compound & space group & case & experimental value & method & theoretical band-gap energy [eV] \\
\hline
monoclinic CaH₄CdO₄ & No. 10 & - & - & revPBE+D3(BJ) & 2.81 \\
rhombohedral CdHgS₂(112̄0) surface & No. 160 & t_film = 8.4 Å & - & PBE & 1.15 \\
InGaS3 & R3c & - & InGaS3 (P61): band gap = 2.73 eV (imaging spectroscopic ellipsometry) & GW (G0W0 from PBE) & 1.08 \\
monoclinic AlGaPAs & No. 8 & - & - & HSE06@PBE & 2.02 \\
monoclinic Mn₂VPO₇ & No. 8 & - & - & PBEsol & 0.47 \\
cubic Na₃AgLi₄S₄ & No. 215 & - & - & PBE+D3(BJ) & 2.44 \\
monoclinic FeNbTe₃ & No. 11 & - & - & LDA & 0.00 \\
CuAu-ordered Ga₂AsP & - & - & GaP0.5As0.5 (alloy, F-43m): band gap = 2.05 eV & HSE06@PBE & 1.84 \\
wurtzite CdS(101̄0) surface & - & t_film = 18.1 Å & bulk CdS (hexagonal, P63mc): band gap = 2.42 eV & PBE & 1.30 \\
BiSbSTe₂ & - & free-standing 2D crystal & - & HSEsol & 1.19 \\
rutile (TiO₂) & - & (001) facet, t_film = 8.8 Å & bulk TiO2 (rutile, P42/mnm): band gap = 3.05 eV (approximate) & PBEsol & 2.54 \\
vacancy-ordered double perovskite Rb₂TiCl₆(111) surface & No. 225 & t_film = 11.8 Å & - & PBEsol & 2.18 \\
rhombohedral GaAlO₃ & No. 161 & - & GaAlO3 (alloy, R-3c): band gap = 6.45 eV (film, XPS energy-loss onset) & HSE06@PBE & 5.31 \\
monoclinic AlIn₂GaAsP₃ & No. 8 & - & - & GW (G0W0 from PBE) & 1.58 \\
orthorhombic Cs₃Rb₃Au₂Ge₈ & No. 25 & - & - & HSE06@PBE & 1.19 \\
rhombohedral InGaN₂(112̄0) surface & No. 160 & t_film = 5.1 Å & In0.5Ga0.5N (alloy, wurtzite, P63mc): band gap = 1.75 eV (film, 295 K, optical absorption) & HSE06@PBE & 1.41 \\
orthorhombic Ag₃Al & No. 59 & - & - & r2SCAN & 0.00 \\
rock-salt MgS(001) surface & - & t_film = 10.4 Å & - & LDA & 2.73 \\
orthorhombic Zn₂SSe & No. 26 & - & - & PBE0@PBE & 3.34 \\
TaNbO5 & Pmn21 & (100) surface, 9.6 Å film & - & HSE06@PBE & 4.07 \\
tetragonal AlSb & No. 119 & - & AlSb (F-43m): band gap = 1.65 eV (indirect) & PBE+D3(BJ)-ATM & 1.22 \\
monoclinic TaZrS₄ & No. 10 & - & - & vdW-DF-cx & 0.00 \\
stishovite (SiO2) & P42/mnm & (100) surface, 6.3 Å film & bulk SiO2 (P42/mnm): optical gap = 8.75 eV (single crystal, 290 K, optical absorption threshold) & RPBE+D3 & 4.65 \\
trigonal BeZnO₂ & No. 156 & - & - & rSCAN & 2.68 \\